Calculated properties

With r2SCAN+rVV10 with HSE06 band edges, we obtain for Pm-3m MgAu(110) on P-4m2 AlInP2(112) [zincblende (110)] (remark: this method failed a lab check: a barrier's change between two metals on one substrate) a barrier height Φ_Bn of 0.95 eV and a barrier height Φ_Bp of 1.24 eV. Calculations on P4/nmm ZrS(001) on P41212 SiO2(001) with r2SCAN+rVV10 yield a minimum interfacial distance of 2.22 Å and an interface dipole Δ of -2.12 eV. Calculations on P63mc CdSe(0001)A on Fm-3m Li2O(111) with r2SCAN+rVV10 with HSE06 band edges yield a barrier height for holes going from CdSe to Li2O of 1.07 eV and a barrier height for electrons going from Li2O to CdSe of -4.14 eV. With r2SCAN+rVV10, we obtain for tetragonal Nb3Si2(110)/cubic Ca3BiN(110) (remark: this method failed a lab check: work of separation) a work of separation of 1.81 J m-2. With r2SCAN+rVV10 with HSE06 band edges, we obtain for the tetragonal CuGaSe2(103)/orthorhombic Ag2O3(010) heterojunction a barrier height for holes going from CuGaSe2 to Ag2O3 of 1.12 eV and a barrier height for electrons going from Ag2O3 to CuGaSe2 of 0.78 eV. With r2SCAN meta-GGA, we obtain for YGa on ZnO(000-1) an interfacial energy γ of -4.99 J m-2. Calculations on AgInTe2 (I-42d) with dielectric-dependent hybrid r2SCAN yield a computed bandgap including spin-orbit coupling of 0.95 eV. Measurements on AgInTe2 (I-42d) find a band gap of 0.95 eV (photoconductivity). Calculations on orthorhombic CrB(010)/SiC(100) (F-43m) with r2SCAN+rVV10 yield a minimum interfacial distance of 1.55 Å and an interface dipole Δ of -1.41 eV. Calculations on tetragonal CoPt(100) on a rhombohedral KTbS2(10-11) substrate with r2SCAN+rVV10 with HSE06 band edges (remark: this method failed a lab check: a barrier's change between two metals on one substrate; 4f levels left out) yield a barrier height Φ_Bn of 1.50 eV and a barrier height Φ_Bp of 1.64 eV. With r2SCAN with HSE06 band edges, we obtain for a TiB contact on β-Ga2O3(100) (remark: this method failed its lab check) a barrier height Φ_Bn of 0.45 eV and a barrier height Φ_Bp of 3.74 eV.